DFT results

| crystal | space group | case | theory | remark | calculated smallest direct gap [eV] | experimental value |
|---|---|---|---|---|---|---|
| GeO2 | Pna21 | (010) surface, 14.3 Å film | HSEsol | - | 4.013 | bulk GeO2 (rutile, P42/mnm): band gap = 4.68 eV (10 K, optical absorption) |
| Cd3 S1 Se2(10-10) surface | P6_3mc | d_slab = 7.3 Å | DFT-HSE06 | - | 2.225 | - |
| Br2 Li4 O1(100) surface | I4/mmm | d_slab = 7.8 Å | DFT-r2SCAN | - | 4.647 | - |
| Mg2 S2 Se1 Zn1 | Cmc2_1 | - | HISS | - | 4.285 | - |
| I1 Si2 Te2 | P-1 | 2D sheet, N = 2 layers | HSE12 | - | 2.812 | - |
| SnSe | P21/m | sheet, 2 layers | DFT (LDA) | doubtful: the cells may differ in a second way, such as a distortion that only some of them made, so their differences needn't come from the stated change | 0.793 | bulk SnSe (orthorhombic (GeS-type, Pnma)): smallest direct gap = 1.07 eV (single crystal, 20 K, photoreflectance) |
| Rb2NiS2 | Immm | (010) surface, 10.7 Å film | HISS | - | 1.733 | - |
| Ba2SeTe | P4/mmm | (110) surface, 13.5 Å film | HISS+SOC | - | 2.564 | - |
| Pd2 Se3 | Cmcm | - | DFT (LDA) | doubtful: the gap is so narrow that the bands may be crossed or inverted | 0.365 | - |
| Cd3 Mg1 S1 Se3(010) surface | Cm | d_slab = 8.5 Å | DFT-HSE06 | - | 2.789 | - |
| Hf1 Pt1 Se6 Sn1 | Cm | 2D sheet, N = 2 layers | rVV10 | - | 0.958 | - |
| Br2 Cu1 Li4 N1 | Immm | - | HISS+SOC | - | 2.762 | - |